{"formula": "trigonal RhPt₂Ga₂", "sg": "P3̄m1", "xc": "DFT (r2SCAN)", "remark": "without LO-TO splitting", "top zone-centre optical mode [cm^-1]": 229}
{"formula": "MgZn5S3Se3", "sg": "P3m1", "xc": "mBJ", "calculated minimum vertical band gap [eV]": 2.997}
{"formula": "tetragonal MgAl₂GeN₄", "sg": "I4̄2m", "case": "biaxial ε_∥ = +1.5%, (100) plane", "xc": "DFT (r2SCAN)", "c-axis length [Å]": 8.851, "density ρ [g/cm3]": 3.843, "mean nearest-neighbour distance [Å]": 1.909, "shortest bond length from N to its first coordination sphere [Å]": 1.879, "longest N bond length in the first coordination shell [Å]": 2.063, "lattice strain Δd/d_0 of the (100) planes [%]": -1.617}
{"formula": "CuZr2Sb3", "sg": "P-4m2", "xc": "DFT-PBEsol", "enthalpy of formation [eV/atom]": -0.5}
{"formula": "tetragonal Co₂PtPdSi₂", "sg": "P4mm", "xc": "DFT-PBEsol", "bulk modulus B [GPa]": 229}
{"formula": "monoclinic InGaV₂O₈", "sg": "C2/m", "xc": "DFT (r2SCAN)", "remark": "doubtful", "effective mass of electrons [m₀]": 3.17}
{"formula": "rhombohedral AuInSn", "sg": "R3̄m", "xc": "MACE-MPA-0 (machine-learned potential)", "remark": "without LO-TO splitting", "top zone-centre optical mode [cm^-1]": 119}
{"formula": "L10 VPt", "xc": "DFT (LDA)", "average volume per atom [Å3/atom]": 13, "lab value": "volume = 14.08 Å³/atom (diffraction)"}
{"formula": "monoclinic La₂Zn₃Al", "sg": "Cm", "case": "constrained to the Y₂Zn₃Al lattice", "xc": "r2SCAN+SOC", "density of states within about 0.2 eV of the Fermi energy [states/eV per atom]": 0.603}
{"formula": "L12 Fe₃Ga", "sg": "Pm3̄m", "case": "+3% shear deformation between [001] and [110]", "xc": "hybrid DFT (HSE06)", "lowest zone-center optical phonon frequency (negative if imaginary) [cm^-1]": 189.0}
{"formula": "MgCdHg2Te4", "sg": "Cm", "xc": "MACE-MPA-0 (machine-learned potential)", "average volume per atom [Å3/atom]": 36}
{"formula": "rhombohedral Ba₂OsBiO₆", "sg": "R3̄", "case": "uniaxial [11̄00] strain of -1.5%", "xc": "DFT-PBEsol", "remark": "not the ground state; doubtful: the cells may differ in a second way, such as a distortion that only some of them made, so their differences needn't come from the stated change", "lowest zone-center optical phonon frequency (negative if imaginary) [cm^-1]": 17.99}
{"formula": "monoclinic Y₂HfTiN₂O₄", "sg": "C2", "xc": "DFT-PBEsol", "remark": "doubtful: the cell and its end members may not have kept one structure", "formation energy referenced to the I212121 phases of YTiNO₂ and YHfNO₂ [meV/atom]": 8.321}
{"formula": "orthorhombic CGe₃Si₆", "sg": "Imm2", "xc": "hybrid DFT (HSE06)", "calculated minimum vertical band gap [eV]": 0.481, "m_h* (harmonic average over directions) [m₀]": 0.213}
{"formula": "CaMg2Au2", "sg": "I4/mmm", "xc": "DFT-PBEsol", "enthalpy of formation [eV/atom]": -0.6}
{"formula": "tetragonal CaAgF₄", "sg": "I4/mcm", "xc": "DFT (r2SCAN)", "enthalpy of formation [eV/atom]": -2.7}
{"formula": "FrNaHgS2", "sg": "I-4m2", "xc": "DFT-PBEsol", "c13 [GPa]": 14.21, "c33 [GPa]": 33.29, "c44 [GPa]": 10.20, "Poisson's ratio (Hill)": 0.266, "speed of sound (longitudinal, polycrystalline) [km s⁻¹]": 2.630, "polycrystalline transverse sound velocity [km s⁻¹]": 1.485}
{"formula": "tetragonal SrAg₂S₂", "sg": "I4₁/amd", "case": "uniaxial [110] strain of -1%", "xc": "hybrid DFT (HSE06)", "remark": "without LO-TO splitting", "top zone-centre optical mode [cm^-1]": 339}
{"formula": "α-zinc pyrovanadate", "sg": "C2/c", "case": "uniaxial [001] strain of -1.5%", "xc": "SevenNet-0+D3(BJ) (machine-learned potential)", "total energy per atom referenced to zero strain [meV/atom]": 0.866, "stress along the uniaxial loading direction (positive for tension) [GPa]": -1.352}
{"formula": "cubic Nd₃SrN", "sg": "Pm3̄m", "xc": "hybrid DFT (HSE06)", "lowest zone-center optical phonon frequency (negative if imaginary) [cm^-1]": -143.4}
{"formula": "rhombohedral aluminum monoselenide", "sg": "R3m", "xc": "PET-MAD-S 1.6+D3(BJ) (machine-learned potential)", "average volume per atom [Å3/atom]": 25}
{"formula": "monoclinic Hf₂TaWS₄Se₄", "sg": "C2/m", "xc": "r2SCAN+rVV10", "density of states within about 0.4 eV of the Fermi energy [states/eV per atom]": 0.436}
{"formula": "tetragonal ZrHf₂CuN", "sg": "P4/mmm", "xc": "mBEEF", "enthalpy of formation [eV/atom]": -0.8}
{"formula": "tetragonal Au₂Cu₃", "sg": "I4/mmm", "xc": "OFR2", "average volume per atom [Å3/atom]": 14}
{"formula": "CuSiO3", "sg": "Pmma", "case": "+1% biaxial strain in the (001) plane, other dimensions held", "xc": "SevenNet-0+D3(BJ) (machine-learned potential)", "remark": "not the ground state", "lowest zone-center optical phonon frequency (negative if imaginary) [cm^-1]": 50.73}
{"formula": "monoclinic Cd₂HgSeTe₂", "sg": "Cm", "case": "+1.12% shear deformation between [001] and [010]", "xc": "PET-OMat-S (machine-learned potential)", "lowest zone-center optical phonon frequency (negative if imaginary) [cm^-1]": 26.95}
{"formula": "monoclinic Sc₂S₂O₆ClF", "sg": "Pm", "xc": "HSEsol", "calculated E_g [eV]": 5.3}
{"formula": "monoclinic Pt₈AgAu", "sg": "P2/m", "xc": "DFT-PBEsol", "bulk modulus B [GPa]": 254}
{"formula": "hexagonal ordered Sn₀.₅Ge₀.₅", "sg": "P6̄m2", "case": "uniaxial [0001] strain of -1%", "xc": "optPBE-vdW", "density of states within about 0.2 eV of the Fermi energy [states/eV per atom]": 0.055, "total energy per atom referenced to zero strain [meV/atom]": 1.011, "stress along the uniaxial loading direction (positive for tension) [GPa]": -1.005}
{"formula": "MgO", "sg": "Fm-3m", "case": "+1% uniaxial strain along [111]", "xc": "LC-ωPBE", "calculated minimum vertical band gap [eV]": 12.20, "total energy per atom referenced to zero strain [meV/atom]": 0.984, "stress along the uniaxial loading direction (positive for tension) [GPa]": 3.656, "lab value": "unstrained MgO (Fm-3m): band gap = 7.7 eV (approximate)"}
{"formula": "orthorhombic Ta₄SiCN₂", "sg": "Pmm2", "xc": "PET-OMat-S (machine-learned potential)", "Hill-averaged shear modulus G_H [GPa]": 102.3, "Hill-averaged Young's modulus [GPa]": 269.7, "Poisson's ratio (Hill)": 0.319, "speed of sound (longitudinal, polycrystalline) [km s⁻¹]": 5.418, "polycrystalline transverse sound velocity [km s⁻¹]": 2.796, "Debye characteristic temperature from elastic data [K]": 400.9}
{"formula": "HfPtPd2", "sg": "P4/mmm", "xc": "DFT (r2SCAN)", "room-temperature resistivity [uOhm cm]": 10}